MnCo3Pd2Ni2 (P-4m2) was studied in vdW-DF-cx, where its density of states within about 0.2 eV of the Fermi level equals 0.973 states/eV per atom, its spin polarisation near the Fermi level equals -53.15 % and its largest spin moment on one atom equals 3.460 μB. rock-salt GaSb was studied in SCAN, where its density of states within about 0.2 eV of the Fermi level equals 0.528 states/eV per atom and its mean Fermi velocity equals 12.15 10⁵ m/s. Within PBEsol+SOC, Ba2Mn3Sb2O2 (I4/mmm) is found to have a density of states within about 0.2 eV of the Fermi level of 0.483 states/eV per atom, a largest spin moment on one atom of 3.787 μB and a largest orbital moment on one atom, in size of 0.032 μB. When it is measured, the ordered moment is 3.617 μB (tetragonal layered 2322-type, single crystal, for Mn, 6 K, single-crystal neutron diffraction). Mg2LaAu2Ga2 (R-3m) (on the lattice of Mg2HfAu2Ga2) was studied in SCAN+rVV10, where its density of states within about 0.2 eV of the Fermi level equals 0.479 states/eV per atom. La2MnCo3P4 (lanthanum manganese cobalt phosphide) (P-4m2) (lattice fixed to that of La2MnIr3P4) was studied in SCAN+rVV10, where its density of states within about 0.2 eV of the Fermi level equals 0.537 states/eV per atom, its spin polarisation near the Fermi level equals -34.17 % and its largest spin moment on one atom equals 3.710 μB. Within LDA, Ti3V3Ir2 (R32) is found to have a density of states within about 0.2 eV of the Fermi level of 0.871 states/eV per atom. Within r2SCAN, intermetallic UFe4Al (F-43m) (remark: doubtful) is found to have a density of states within about 0.2 eV of the Fermi level of 1.221 states/eV per atom, a spin polarisation near the Fermi level of -53.28 % and a largest spin moment on one atom of 2.557 μB. intermetallic ReFe (Pmma) (lattice fixed to that of MnFe) was studied in PBEsol, where its density of states within about 0.2 eV of the Fermi level equals 0.763 states/eV per atom and its mean Fermi velocity equals 4.783 10⁵ m/s. intermetallic AuZnGa2 (Cmcm) was studied in HSE06, where its density of states within about 0.2 eV of the Fermi level equals 0.244 states/eV per atom. intermetallic Pd2Pb (P63/mmc) (+2% biaxial strain parallel to (0001)) was studied in MS-B86bl (remark: doubtful: the average over energy may be far from the value at the Fermi level itself, and can even change the other way), where its density of states within about 0.2 eV of the Fermi level equals 0.497 states/eV per atom. Within PBEsol, intermetallic Cd2AuZn3 (R-3m) is found to have a density of states within about 0.2 eV of the Fermi level of 0.250 states/eV per atom. IrRu5 (Cmmm) (at 6 GPa) was studied in PBEsol, where its density of states within about 0.2 eV of the Fermi level equals 0.947 states/eV per atom. intermetallic TiNiCu4Al2 (Pmmm) (+1% biaxial strain parallel to (010)) was studied in r2SCAN, where its density of states within about 0.2 eV of the Fermi level equals 0.551 states/eV per atom. Y3PSb2 (P-3m1) (+1.5% biaxial strain parallel to (0001), zero out-of-plane strain) was studied in rev-vdW-DF2, where its density of states within about 0.2 eV of the Fermi level equals 0.162 states/eV per atom. Ta2NbN3 (tantalum niobium nitride) (P-6) was studied in LAK, where its density of states within about 0.2 eV of the Fermi level equals 0.086 states/eV per atom. Within r2SCAN, intermetallic Mn3Pt7 (C2/m) (-3% axial strain along [010] at fixed cross-section) is found to have a density of states within about 0.2 eV of the Fermi level of 0.688 states/eV per atom, a spin polarisation near the Fermi level of 16.01 %, a largest spin moment on one atom of 4.045 μB, an energy relative to the unstrained cell of 12.85 meV/atom and a uniaxial stress, positive in tension of -9.268 GPa. Within MS-B86bl, intermetallic VRu3 (Pm-3m) (lattice fixed to that of VCo3) is found to have a density of states within about 0.2 eV of the Fermi level of 0.787 states/eV per atom and a mean Fermi velocity of 6.196 10⁵ m/s. Within r2SCAN+SOC, Ti3GeO (Pm-3m) is found to have a density of states within about 0.2 eV of the Fermi level of 0.713 states/eV per atom, a largest spin moment on one atom of 0.758 μB and a largest orbital moment on one atom, in size of 0.009 μB. Within PBEsol, NaUO4 (sodium uranium oxide) (R-3m) (+3.6% biaxial strain parallel to (0001), zero out-of-plane strain) is found to have a density of states within about 0.2 eV of the Fermi level of 0.446 states/eV per atom, an energy relative to the unstrained cell of 32.07 meV/atom and a mean in-plane stress, positive in tension of 9.618 GPa. Within r2SCAN, Sn3Si (I-42d) (remark: doubtful: the k-mesh, or the interpolation on it, may be too coarse) is found to have a density of states within about 0.2 eV of the Fermi level of 0.477 states/eV per atom. Mg5Sn2 (C2/m) (on the lattice of In5Sn2) was studied in GAM (remark: doubtful), where its density of states within about 0.2 eV of the Fermi level equals 0.451 states/eV per atom. Within LDA, intermetallic Nb3Al2 (P4/mbm) (P = 10 GPa) is found to have a density of states within about 0.2 eV of the Fermi level of 0.376 states/eV per atom. Bi2O2Te (I4/mmm) was studied in LDA+SOC, where its density of states within about 0.2 eV of the Fermi level equals 0.071 states/eV per atom. alpha-Ta2C (-4.5% biaxial strain parallel to (10-10)) was studied in HSE06, where its density of states within about 0.2 eV of the Fermi level equals 0.131 states/eV per atom. CsLaPb2O6 (cesium lanthanum lead oxide) (P4/mmm) was studied in r2SCAN+D3(BJ), where its density of states within about 0.2 eV of the Fermi level equals 0.223 states/eV per atom. Within LDA, BaAg2TlSe4 (I-42m) is found to have a density of states within about 0.2 eV of the Fermi level of 0.265 states/eV per atom. Within r2SCAN, CuGeNS (R3m) is found to have a density of states within about 0.2 eV of the Fermi level of 0.123 states/eV per atom. Mg3PtGa3Ge2 (P-62m) was studied in PBEsol, where its density of states within about 0.2 eV of the Fermi level equals 0.171 states/eV per atom. LiNi4Sb2 (lithium nickel antimonide) (R-3m) was studied in MS1, where its density of states within about 0.2 eV of the Fermi level equals 0.702 states/eV per atom. Within rev-vdW-DF2, B11 TiAg (under uniaxial strain of -1.6% in the [110] direction) (remark: doubtful) is found to have a density of states within about 0.2 eV of the Fermi level of 0.560 states/eV per atom and a mean Fermi velocity of 3.108 10⁵ m/s. Ag2AuSb4 (silver gold antimonide) (C2/m) (-0.5% biaxial strain parallel to (001)) was studied in r2SCAN, where its density of states within about 0.2 eV of the Fermi level equals 0.496 states/eV per atom, its energy relative to the unstrained cell equals 0.062 meV/atom and its mean in-plane stress, positive in tension equals -0.092 GPa. Within HSE06, Hf2MoC2N (Imm2) is found to have a density of states within about 0.2 eV of the Fermi level of 0.282 states/eV per atom.